Within PBEsol, orthorhombic BaCaSn(010) surface (Pnma, No. 62) (d_slab = 7.9 Å) is found to have an ionization energy of 3.03 eV.
The (100) surface of CuCN2 (Cmcm) (4.5 Å film) was studied in MS0, where its density of states within about 0.4 eV of the Fermi level equals 0.440 states/eV per atom.
triclinic Ba3SrSn2Te6 (P1, No. 1) was studied in HSE06, where its lattice constant a equals 6.886 Å, its mean distance from Ba to its 6 nearest neighbours equals 3.474 Å and its mean distance from Sr to its 6 nearest neighbours equals 3.387 Å.
La2Ni4GeSb3 (P-4m2) was studied in rev-vdW-DF2, where its density of states within about 0.4 eV of the Fermi level equals 0.550 states/eV per atom.
Neutral antisite nickel on the germanium sublattice (4-fold site) in tetragonal Ba2Pt4NiGe3 (P-4m2, No. 115) (simulation box of 30 atoms) was studied in r2SCAN+rVV10, where its density of states within about 0.4 eV of the Fermi level equals 0.693 states/eV per atom.
Within rVV10, W substituting for Ge in orthorhombic GeS (Pnma) (1 in 16) is found to have a lattice constant a of 10.89 Å, a lattice constant b of 3.711 Å, a lattice constant c of 4.326 Å, a mean distance from the doped site to its 3 nearest neighbours of 2.456 Å and a change in volume per atom of -2.027 %.
orthorhombic ZrTi2Ni4Si4 (Immm, No. 71) was studied in r2SCAN, where its density of states within about 0.4 eV of the Fermi level equals 0.476 states/eV per atom and its energy of mixing from Ti3Ni4Si4 and Zr3Ni4Si4 in the Immm structure equals -23.05 meV/atom.
A neutral V vacancy in Ti5VAu2 (P-4m2) (32-atom cell, from the pure elements) was studied in SevenNet-l3i5 (machine-learned potential), where its formation energy equals 0.97 eV.
The (010) surface of Cs2PbSn2Te4 (C2/m) (4.4 Å film) was studied in HSE03, where its theoretical band gap equals 1.23 eV.
Within r2SCAN, hexagonal BaZnSi(11-20) surface (P63/mmc, No. 194) (d_slab = 4.3 Å) is found to have an ionization energy of 2.72 eV.
monoclinic iron(III) tantalate (C2/m, No. 12) was studied in PBEsol, where its formation energy equals -2.19 eV/atom.
Within HSE06, a film with its surfaces parallel to the (100) planes of Ti2ZnAl3 (ca. 8 Å thick, in the ordered crystal's own setting) is found to have a theoretical band gap of 0.00 eV.
monoclinic Sr2CuGe2 (C2/m, No. 12) was studied in r2SCAN, where its density of states within about 0.2 eV of the Fermi level equals 0.464 states/eV per atom.
RuH (Fm-3m) was studied in PBEsol+DMFT, where its largest lasting moment of a d shell in the paramagnet equals 0.125 μB, its largest instantaneous moment of a d shell equals 1.548 μB and its mass enhancement of the quasiparticles equals 1.209.
Within HSE06, tetragonal MgAu2Sn (P4/mmm, No. 123) is found to have a density of states within about 0.4 eV of the Fermi level of 0.279 states/eV per atom.
Within r2SCAN, the (11-20) surface of Hf2InC (R3m) (6.6 Å film) is found to have a surface energy of 2.22 J/m2.
Within TASK, monoclinic VAu(100) surface (P21/m, No. 11) (d_slab = 10.9 Å) is found to have a theoretical band gap of 0.00 eV.
Within PBEsol, neutral antisite ytterbium on the cadmium sublattice (6-fold site) in MgZn2-type YbCd2 (Yb-rich limit, 36-atom supercell) is found to have a formation energy of 0.44 eV.
Within HSE06, Ca4IrO6 (R-3c) is found to have a theoretical widest gap near the Fermi level of 2.706 eV, a theoretical gap between filled and empty levels of 0.987 eV and a largest spin moment on one atom of 0.687 μB. Measurements on it find an ordered moment of 0.42 μB (for Ir, taking the moments' arrangement from a calculation, at 4 K, by neutron diffraction, on a powder).
Within MACE-MPA-0 (machine-learned potential), a neutral vacant yttrium site in trigonal Mg3Y3PtPd2 (P31m, No. 157) (54-atom cell, chemical potentials of the pure elements) is found to have a formation energy of 2.51 eV.
Within HSEsol, Mg substituting for Nb in C15 NbCo2 (Fd-3m) (1 in 8) is found to have a density of states within about 0.4 eV of the Fermi level of 0.529 states/eV per atom, a spin polarisation near the Fermi level of -2.23 %, a net spin moment of the cell of 34.88 μB and a largest spin moment on one atom of 2.179 μB.
Within HSE06, monoclinic gallium tantalate(001) surface (C2/m, No. 12) (d_slab = 19.1 Å) is found to have an electron affinity of 2.68 eV.
Within r2SCAN+D4, bismuth incorporated on the calcium sublattice in tetragonal Sr3CaF8 (I4/mmm, No. 139) (substituted fraction x = 1/4) is found to have a net spin moment of the cell of 1 μB and a largest spin moment on one atom of 0.341 μB.
Cadmium incorporated on the gold sublattice (next to 4 Ag, 2 Au and 6 Zn) in monoclinic Au5Ag2Zn5 (C2/m, No. 12) (substituted fraction x = 1/15) was studied in r2SCAN, where its lattice constant a equals 12.25 Å, its lattice constant b equals 3.832 Å, its lattice constant c equals 9.291 Å, its mean distance from the doped site to its 12 nearest neighbours equals 2.860 Å and its change in volume per atom equals 0.404 %.